Calculated properties

Within rigid-ion Morse (force field), calcium zirconium oxide (R-3) is found to have a bulk modulus of 142 GPa. As measured, CaZrO3 (Pnma) has a bulk modulus of 154 GPa. Within PBE, diamond cubic silicon (Fd-3m) is found to have a bulk modulus of 89 GPa. Measurements on Si (Fd-3m) find a bulk modulus of 98 GPa (diamond). Within LDA, BiSbS<sub>3</sub> (R3m) is found to have a bulk modulus of 51 GPa. Within PET-MAD-S 1.6 (machine-learned potential), ordered In<sub>0.375</sub>Ga<sub>0.625</sub>P (P3m1) is found to have a bulk modulus of 73 GPa. ordered K<sub>1.5</sub>Na<sub>0.5</sub>TeO<sub>4</sub> (P-3m1) was studied in r2SCAN, where its bulk modulus equals 31 GPa. Within PET-OMat-S (machine-learned potential), MoPtNi (Imm2) is found to have a bulk modulus of 244 GPa. CuCo<sub>7</sub> (Cmm2) was studied in PET-OMat-S (machine-learned potential), where its bulk modulus equals 176 GPa. Within PET-MAD-S 1.6 (machine-learned potential), cubic spinel zinc indate is found to have a bulk modulus of 154 GPa. Within SevenNet-0 (machine-learned potential), Cr<sub>2</sub>MoN<sub>3</sub> (P-3m1) is found to have a bulk modulus of 313 GPa. Within PBE, GaAlNAs (Pmm2) (using the GaAlNP cell parameters) is found to have a bulk modulus of 129 GPa. CdCuGa<sub>4</sub>O<sub>8</sub> (F-43m) was studied in MACE-MPA-0 (machine-learned potential), where its bulk modulus equals 146 GPa. H2CdO2 (P-3m1) was studied in LDA, where its bulk modulus equals 65 GPa. Measurements on H2CdO2 (P-3m1) find a bulk modulus of 37.6 GPa (powder, 300 K, X-ray diffraction in a diamond anvil cell). In<sub>3</sub>PAs<sub>2</sub> (Pmm2) was studied in GFN1-xTB (tight binding), where its bulk modulus equals 58 GPa. NaBaF<sub>3</sub> (Pm-3m) was studied in PET-MAD-S 1.6 (machine-learned potential), where its bulk modulus equals 62 GPa. Ba2CaFeO4 (Pmmm) was studied in SevenNet-0 (machine-learned potential), where its bulk modulus equals 70 GPa. Within PBE, thallium(I) chloride (F-43m) is found to have a bulk modulus of 13 GPa. When TlCl (Pm-3m) is measured, the bulk modulus is 24 GPa (adiabatic).